We ran RPBE on monoclinic Li₂ZrO₃ (+3% biaxial strain in the (001) plane) and found that its theoretical Eg (direct) is 4.000 eV. When unstrained Li2ZrO3 (C2/c) is measured, the smallest direct gap is 5.5 eV (powder, UV-vis diffuse reflectance). When a 2D sheet of InSe (indium selenide) is calculated with HSE06@PBE, the CBM depth below vacuum is 4.32 eV. When SrCaSTe [R3m] is calculated with MACE-MPA-0 (machine-learned potential), the B0 is 41 GPa. When CdSn2ZnO4 [P4mm] is calculated with r2SCAN+rVV10, the reciprocal of the direction-averaged inverse hole effective mass is 0.575 m0. We ran DFT (PBEsol) on LuAuGe (lutetium gold germanide) [P6₃mc] (-1% uniaxial strain along [0001]) and found that its strain energy is 0.889 meV per atom and its uniaxial stress (+ tensile, − compressive) is -1.334 GPa. When ScInGa₂O₆ (scandium indium gallium oxide) [R3] (-3.6% uniaxial strain along [1-100]) is calculated with DFT (PBEsol), the c is 14.18 Å, the density ρ is 6.077 g cm⁻³, the mean nearest-neighbour distance is 1.962 Å, the shortest Ga–X distance (X in the first shell) is 1.919 Å, the longest Ga bond length in the first coordination shell is 2.112 Å and the mean transverse strain ε_trans is 1.272 %. We ran SevenNet-l3i5 (machine-learned potential) on LaNiAl₂ intermetallic [Cmmm] (+1.5% biaxial strain in the (001) plane) and found that its strain energy is 3.288 meV per atom and its average in-plane stress (tensile positive) is 1.703 GPa. We ran DFT (PBEsol) on ScYAl2O6 [P4/mmm] and found that its electron effective mass m* is 0.66 m0. When HfSi2 [P6/mmm] is calculated with DFT (PBE), the near-Fermi-level density of states (DOS, window half-width ≈ 0.2 eV) is 0.522 states/eV per atom and the mean Fermi velocity ⟨vF⟩ is 7.586 10⁵ m/s. When SrZrO₃ (strontium zirconium oxide) [P4mm] (at 6 GPa) is calculated with GW (G0W0 from PBE), the theoretical Eg (direct) is 5.327 eV. We ran PBE+D3 on ordered Sr₀.₅Ca₀.₅SnO₃ [Fm3̄m] (at 2.5 GPa) and found that its theoretical Eg (direct) is 1.006 eV. We ran r2SCAN meta-GGA on pre-perovskite PbTiO3 [I4/m] (-2.25% biaxial strain in the (110) plane, other dimensions held) (remark: doubtful: it includes the strain energy of another functional's geometry) and found that its strain energy is 0.023 meV per atom. We ran rVV10 on GeBi₃SbSe₇ [P3m1] and found that its E_f is -0.33 eV/atom. We ran PET-OMat-S (machine-learned potential) on zinc-blende SnC and found that its average volume per atom is 16.4 Å³/atom. When AuInTe₂ (gold indium telluride) [R3m] is calculated with DFT (PBE), the lattice parameter a is 4.627 Å, the c is 22.50 Å, the density ρ is 6.769 g cm⁻³ and the mean nearest-neighbour distance is 2.788 Å. We ran DFT (PBEsol) on HgMnSSe [R3m] and found that its E_f is -0.38 eV/atom. We ran DFT (PBE) on HfNb₃N₄ (hafnium niobium nitride) [C2/c] and found that its average volume per atom is 10.9 Å³/atom. When VCuI₂F [C2/m] (at 1.5 GPa) is calculated with HSE03, the net spin moment is 0.00 μB per atom. When Ca₃BiCl₃ (calcium bismuth chloride) [Pm3̄m] is calculated with DFT (PBEsol), the E_f is -1.83 eV/atom. We ran DFT (PBEsol) on In₅P₃Bi₂ [I4̄m2] (on the lattice of In5P3Sb2) and found that its mean nearest-neighbour distance is 2.612 Å and its average Bi-site bond length (4 nearest neighbors) is 2.807 Å. When Fe₂CoNi intermetallic [P4/mmm] (-0.5% biaxial strain in the (001) plane) is calculated with DFT-LDA, the net spin moment is 1.14 μB per atom. We ran DFT (PBEsol) on ordered Sc₀.₅In₀.₅N [P4/mmm] (+0.5% uniaxial strain along [110]) (remark: doubtful) and found that its reciprocal of the direction-averaged inverse hole effective mass is 0.516 m0. When Sr₂InVO₆ (strontium indium vanadium oxide) [P4/mmm] is calculated with r2SCAN meta-GGA, the lattice parameter a is 4.014 Å, the c is 7.989 Å, the density ρ is 5.638 g cm⁻³ and the mean nearest-neighbour distance is 2.100 Å. When AuAlZr2O6 [Pmm2] is calculated with SevenNet-0 (machine-learned potential) (remark: without LO-TO splitting), the highest optical phonon frequency at Γ is 887 cm⁻¹. We ran SevenNet-0 (machine-learned potential) on Sc2Al2C2Ge [R3m] and found that its B0 is 105 GPa. When BiSbTe₃ [P2/m] is calculated with r2SCAN+rVV10 (remark: doubtful: it includes the strain energy of another functional's geometry), the E_f is -0.19 eV/atom. We ran DFT (PBE) on InSn intermetallic [Cmme] (-1.5% biaxial strain in the (100) plane) and found that its lattice parameter a is 4.678 Å, its cell parameter along the b axis is 4.567 Å, its c is 10.40 Å, its density ρ is 6.983 g cm⁻³, its mean nearest-neighbour distance is 3.269 Å and its shortest In–X distance (X in the first shell) is 3.269 Å. When ReMoO₆ (rhenium molybdenum oxide) [P42₁2] (-1% biaxial strain in the (100) plane) is calculated with optB88-vdW, the near-Fermi-level density of states (DOS, window half-width ≈ 0.4 eV) is 0.155 states/eV per atom. We ran MACE-MPA-0 (machine-learned potential) on SrGe₂Si₂ [P3̄m1] and found that its average volume per atom is 22.9 Å³/atom. We ran PET-MAD-S 1.6 (machine-learned potential) on In₃P₂Sb [F222] and found that its average volume per atom is 28.6 Å³/atom. We ran DFT (PBEsol) on FeNiO2 [C2/m] (+1% uniaxial strain along [010]) and found that its largest single-site spin moment (m_max) is 3.314 μ_B, its strain energy is 0.440 meV per atom and its uniaxial stress (+ tensile, − compressive) is 1.217 GPa. We ran SevenNet-0 (machine-learned potential) on Sr₂TiPbO₆ (strontium titanium lead oxide) [P4/mmm] and found that its elastic constant C44 is 63.66 GPa.